crystal & symmetry & case & expt. & functional & remark & result \\
\hline
CuGaF$_4$ & R$\bar{3}$m & on the lattice of CuInF4 & - & vdW-DF-cx & doubtful & density of states within about 0.2 eV of the Fermi level 0.319 states/eV per atom \\
Ti$_2$Nb$_2$Co$_5$Ni & P4/mmm & -1.5% uniaxial strain along [110] & - & DFT (PBE) & - & density of states within about 0.2 eV of the Fermi level 1.077 states/eV per atom; spin polarisation near the Fermi level 11.30 %; largest spin moment on one atom 1.142 μB; energy relative to the unstrained cell 1.865 meV/atom; uniaxial stress, positive in tension -2.931 GPa \\
GeAs$_2$S$_2$Te$_2$ & Imm2 & - & - & PET-OMat-S (machine-learned potential) & - & volume 27.4 Å³/atom \\
beta-Si3N4 & P63/m & - & formation enthalpy -828 kJ/mol (powder, 298.15 K, fluorine combustion calorimetry) & PET-OMat-S (machine-learned potential) & - & formation energy -1.16 eV/atom \\
ordered Mg$_{0.5}$Cd$_{0.5}$S & P3m1 & -3% uniaxial strain along [11-20] & - & CHGNet 0.3.0 (machine-learned potential) & - & energy relative to the unstrained cell 1.800 meV/atom; uniaxial stress, positive in tension -0.873 GPa \\
HfPtSi$_4$ & Amm2 & at 4 GPa & - & r²SCAN+SOC & - & density of states within about 0.2 eV of the Fermi level 0.416 states/eV per atom \\
ordered Sn$_{0.5}$Ge$_{0.5}$ & I$\bar{4}$m2 & - & - & DFT-LDA & - & volume 22.1 Å³/atom \\
ordered AlP$_{0.5}$As$_{0.5}$ & R3m & +1% biaxial strain in the (0001) plane & - & HSE06@PBE & - & calculated smallest direct gap 2.871 eV \\
MnP-type palladium monosilicide & Pnma & +4.5% biaxial strain in the (010) plane & - & PET-OMat-S (machine-learned potential) & - & energy relative to the unstrained cell 17.06 meV/atom; mean in-plane stress, positive in tension 4.069 GPa \\
CaCl2-type calcium dibromide & Pnnm & +2.4% biaxial strain in the (100) plane & - & DFT (PBEsol) & - & calculated smallest direct gap 4.409 eV \\
aurous bromide & P4$_2$/ncm & - & a = 4.296, c = 12.146 Å (diffraction); AuBr (tetragonal): density 8.2 g/cm³ (298 K) & PBE+D3(BJ) & - & density 8.419 g/cm³; mean distance to the nearest neighbour 2.485 Å; lattice constant a 4.205 Å; lattice constant c 12.36 Å; mean distance from the Br site to its 2 nearest neighbours 2.485 Å \\
TiNbO$_4$ & I$\bar{4}$m2 & +4.5% uniaxial strain along [001] & - & DFT (PBEsol) & - & density of states within about 0.2 eV of the Fermi level 0.608 states/eV per atom; spin polarisation near the Fermi level 71.22 %; largest spin moment on one atom 0.451 μB; energy relative to the unstrained cell 5.247 meV/atom; uniaxial stress, positive in tension 3.300 GPa \\
ordered Ga$_{0.5}$Al$_{0.5}$N & Cm & -1.2% biaxial strain in the (100) plane & - & GLLB-SC & - & hole mass (harmonic mean over directions) 0.668 m_e \\
RhNi2Fe3 & P3m1 & - & - & DFT (PBEsol) & - & density 9.265 g/cm³; mean distance to the nearest neighbour 2.424 Å; lattice constant a 4.022 Å; lattice constant c 4.963 Å; mean distance from the Rh site to its 14 nearest neighbours 2.638 Å \\
HfWN & Cm & - & - & DFT-LDA & - & volume 13.0 Å³/atom \\
copper aluminium ditelluride & P3m1 & -1% biaxial strain in the (0001) plane & unstrained CuAlTe2 (I-42d): band gap 2.06 eV & LAK & - & calculated band gap 0.00 eV \\